crystal & space group & system & measured & functional & theoretical VBM–CBM gap [eV] \\
\hline
AlB$_3$N$_4$ & #25 & at 4.5 GPa & - & B3PW91 & 4.04 \\
cubic ZrPbO$_3$ & - & started as Pmmm & - & GGA-PBEsol & 2.30 \\
ScY$_3$O$_6$ & #146 & -0.5% biaxial strain in the (10-10) plane & - & GGA-PBEsol & 4.51 \\
Ga5P2As3 & I-4m2 & - & GaAs0.6P0.4 (alloy, F-43m): band gap = 1.91 eV (300 K) & LDA & 1.00 \\